| compound | space group | case | theory | remark | result | experiment |
|---|---|---|---|---|---|---|
| Mg3ZnO4 | Pm-3m | Ag substituting for Zn, 1 in 4 | PBE | - | substitution energy E_sub 3.5 eV | - |
| fcc Ir | Fm-3m | Fe substituting for Ir, 1 in 27 | PBEsol | - | cell parameter a 3.824 angstrom; average of the 12 shortest interatomic distances from the doping site 2.682 angstrom; relative change in volume per atom -0.742 % | - |
| triclinic C7Ta5Zr2 | P-1, #2 | tungsten substituting for tantalum (site 1 of 3), 1 of 10 replaced | PBE+rVV10L | doubtful: it includes the strain energy of another functional's geometry | substitution energy E_sub 1.7 eV | - |
| pyrite-type platinum diphosphide | - | - | r2SCAN | - | volume per atom 16 Å³ per atom | volume 15.40 Å³/atom (diffraction) |
| ZnSe | - | (10-10) film, about 10 Å thick, with Te for the outermost Se | HSE06 | - | ionization energy 5.3 eV | - |
| NaCl-type scandium monoselenide (001) | - | 5.4 Å thick | r2SCAN | - | work function Φ 3.3 eV | - |
| cubic KLiNbO6Ta | F-43m, #216 | - | LDA | - | calculated band-gap energy 1.9 eV | - |
| A15 GeV3 | Pm-3n, #223 | indium substituting for germanium, 1 of 8 replaced | LDA | doubtful | electronic DOS in a window of about ±0.4 eV centered on the Fermi energy 1.169 states/eV per atom | - |
| trigonal CdO4Zn3 (11-20) | P3m1, #156 | 5.0 Å thick | r2SCAN+D3(BJ) | - | ionization energy 6.1 eV | - |
| monoclinic Co4Fe2Ni | C2/m, #12 | - | PET-OMat-S (machine-learned potential) | - | Voigt–Reuss–Hill shear modulus 60.15 GPa; aggregate Young's modulus Y (VRH) 161.3 GPa; Poisson's ratio (Voigt–Reuss–Hill average) 0.341; aggregate compressional wave velocity VP 5.357 km s⁻¹; polycrystalline transverse sound velocity 2.633 km s⁻¹; θD from elastic constants 394.6 K | - |
| orthorhombic Co2Fe2Mn (010) | Imm2, #44 | 3.5 Å thick | LDA | - | electronic DOS in a window of about ±0.2 eV centered on the Fermi energy 1.412 states/eV per atom; spin polarisation near the Fermi level -52.57 %; highest spin magnetic moment among all atomic sites 3.318 μ_B | - |
| Cu3Au-type Ag3Au | - | - | PBE | - | cell parameter a 4.145 angstrom; D_calc 12.13 g/cc; average nearest-neighbour interatomic distance 2.931 angstrom; minimum atomic pair distance r_min 2.931 angstrom | - |
| beta-Sn3N4 | P63/m | (0001) surface, 5.2 Å film | PBEsol | - | specific surface energy 1.7 J m-2 | - |
| HgCd2S2Se | P3m1 | (11-20) surface, 4.2 Å film | HSE06+D3(BJ) | - | ionization energy 6.3 eV | - |
| rhombohedral Al3GaO6 | R3, #146 | - | PBEsol | - | cell parameter a 4.835 angstrom; lattice parameter c 13.13 angstrom | - |
| CdZnS2 | R3m | (11-20) surface, 7.9 Å film | PBEsol | - | ionization energy 6.0 eV | - |